DFT results

According to mBEEF, SnSi6C (space group P3m1) (at 5 GPa) has a mean density of states in a window of roughly ±0.2 eV centred on E_F of 0.137 states/eV per atom.
At the MACE-MPA-0 (machine-learned potential) level, monoclinic ordered In0.75Ga0.25As0.25Sb0.75 (space group Pm) shows a formation energy per atom of -0.14 eV/atom.
At the B1WC level, wurtzite SiC (-0.8% [1-100] uniaxial strain) shows a computed band-gap energy of 3.10 eV. Experiment gives unstrained SiC (2H, P63mc) a band gap of 3.3 eV (298 K, indirect, approximate).
At the DFT (PBEsol) level, rhombohedral ordered In0.6Al0.4P0.4As0.6 (space group R3m) (biaxial ε_∥ = +0.5%, (0001) plane) shows a lowest optical phonon frequency at Γ (imaginary shown as negative) of 34.94 cm⁻¹.
According to DFT (PBEsol), tetragonal KTlH2F4 (space group I422) (remark: without LO-TO splitting) has a highest Γ-point phonon frequency of 1524 cm⁻¹.
According to BEEF-vdW, ZnTe (space group P6422) (-2.4% biaxial strain in the (11-20) plane) (remark: without LO-TO splitting) has a highest Γ-point phonon frequency of 188 cm⁻¹. In the lab, unstrained ZnTe (zinc blende, F-43m) shows a highest zone-centre phonon of 177 cm⁻¹ (single crystal, 300 K, off-resonance Raman).
According to PET-OMat-S (machine-learned potential), high-temperature Ru2Ge3 (+3% biaxial strain parallel to (001), zero out-of-plane strain) (remark: without LO-TO splitting) has a highest Γ-point phonon frequency of 279 cm⁻¹.
According to r2SCAN meta-GGA, tetragonal TiMo2Al2 (space group P4/mbm) (remark: doubtful) has a phonon contribution to the basal-plane electrical resistivity at room temperature of 93.19 μΩ cm, a phonon contribution to the c-axis resistivity at room temperature of 56.10 μΩ cm, a dimensionless electron–phonon coupling λ_el-ph of 0.264 and an electron mean free path at room temperature of 4.910 nm.
According to r2SCAN meta-GGA, monoclinic InAl2 (space group C2/m) (remark: without LO-TO splitting) has a highest Γ-point phonon frequency of 285 cm⁻¹.
According to PET-OMat-S (machine-learned potential), tetragonal BaSrZnN2 (space group I4mm) has a bulk modulus K of 57 GPa.
At the HSE06 hybrid DFT level, trigonal SrBeSbH (space group P3m1) (+1.5% [0001] uniaxial strain) shows a lowest optical phonon frequency at Γ (imaginary shown as negative) of 118.5 cm⁻¹.
According to r2SCAN meta-GGA, hexagonal NbIrGe (space group P-6m2) has a mean density of states in a window of roughly ±0.2 eV centred on E_F of 0.268 states/eV per atom, an avg. Fermi velocity v_F of 4.599 10⁵ m/s, a directionally averaged bare plasma frequency of 3.571 eV, a Drude plasma frequency for light polarized in the basal plane of 3.809 eV, a c-axis unscreened plasma energy of 3.039 eV and a mean ρ_0 × λ over crystal directions of 23.27 10⁻¹⁶ Ω m².
At the r2SCAN+rVV10 level, W3MoSe8 (space group P-6m2) (-2.4% biaxial strain in the (0001) plane) shows a lowest optical phonon frequency at Γ (imaginary shown as negative) of 15.53 cm⁻¹.
According to r2SCAN meta-GGA, cubic Mg2HfO4 (space group Fd-3m) (under 4 GPa) has a lowest optical phonon frequency at Γ (imaginary shown as negative) of 129.0 cm⁻¹, a direction-averaged lattice contribution to the thermal conductivity at room temperature of 21.59 W/(m·K) and an average lattice thermal conductivity of the isotopically pure crystal at room temperature of 21.97 W/(m·K).
According to v2-sregTM, hexagonal ReSTe (space group P-6m2) has a mean density of states in a window of roughly ±0.2 eV centred on E_F of 0.872 states/eV per atom.
At the BEEF-vdW level, LaYTl2Te2S2 (space group P2/m) (remark: doubtful: the cell and its end members may not have kept one structure) shows a LaYTl2S4–LaYTl2Te4 mixing energy (P2/m endmembers as reference) of 75.04 meV per atom.
At the PET-OMat-S (machine-learned potential) level, tetragonal Hf3SnO8 (space group I-42m) (+3.6% biaxial strain parallel to (001), zero out-of-plane strain) shows a strain energy of 46.68 meV per atom and a mean in-plane stress σ_∥ (positive = tensile) of 16.87 GPa.
At the PET-MAD-S 1.6 (machine-learned potential) level, monoclinic In6Sb3Te2Se (space group C2/m) shows a formation energy per atom of -0.28 eV/atom.
According to DFT (PBEsol), tetragonal Sr3Sc2Ag2O5Se2 (space group I4/mmm) (remark: doubtful) has a ⟨ε_∞⟩ of 6.059 and a long-wavelength index of refraction (isotropic average) of 2.462.
According to r2SCAN meta-GGA, cubic Pd2AgSb (space group Fm-3m) has a formation energy per atom of -0.29 eV/atom.
At the DFT (PBEsol) level, trigonal ordered Hf0.5Ti0.5N (space group P-3m1) shows a bulk modulus K of 280 GPa.
According to HSE06 hybrid DFT, tetragonal MgSc3Ir2 (space group P4/mmm) has a computed band-gap energy of 0.00 eV.
According to DFT (PBEsol), trigonal La3O2S (space group P-3m1) has a resistivity–mean free path product in the basal plane of 17.54 10⁻¹⁶ Ω m², an out-of-plane (c-axis) ρλ product of 14.26 10⁻¹⁶ Ω m², a Poisson's ratio (Voigt–Reuss–Hill average) of 0.282, an isotropic aggregate V_P of 5.279 km s⁻¹, a S-wave velocity of the polycrystalline material of 2.909 km s⁻¹ and a Debye characteristic temperature from elastic data of 362.2 K.
According to HSE06 hybrid DFT, triclinic CuAg3Si2Se6 (space group P1) (under 1 GPa) has a computed smallest direct gap of 1.824 eV.
According to DFT (PBEsol), cubic Nb3W (space group Fm-3m) has a ρ(300 K) of 9.4 μΩ cm.
At the DFT (PBEsol) level, 15R-ZnS (remark: without LO-TO splitting) shows a highest Γ-point phonon frequency of 338 cm⁻¹. As measured, ZnS (F-43m) has a highest zone-centre phonon of 277 cm⁻¹ (Raman scattering at room temperature).
At the r2SCAN meta-GGA level, tetragonal Zn2SnS4 (space group I-42m) shows a CBM effective mass of 0.27 mₑ.
At the HSE06 hybrid DFT level, Y3Sb2Se (space group C2/m) shows a mean density of states in a window of roughly ±0.4 eV centred on E_F of 0.271 states/eV per atom.
According to TM, monoclinic HfSi2Ge3N8 (space group C2/m) (remark: doubtful: it includes the strain energy of another functional's geometry) has a Si3Ge3N8–Hf3Ge3N8 mixing energy (R-3m endmembers as reference) of 108.6 meV per atom.
At the GFN1-xTB (tight binding) level, rhombohedral InB4NAs4 (space group R3m) shows a lowest optical phonon frequency at Γ (imaginary shown as negative) of 51.54 cm⁻¹.
At the r2SCAN meta-GGA level, orthorhombic ZrMoN (space group Pmn21) (same cell size and shape as TiMoN) shows a mean distance to the closest neighbouring atom of 2.067 Å and a mean distance between the zirconium site and the 3 closest atoms of 2.141 Å.
At the r2SCAN+D4 level, tetragonal CuGa3As2Se2 (space group P-4m2) shows a formation energy per atom of -0.50 eV/atom.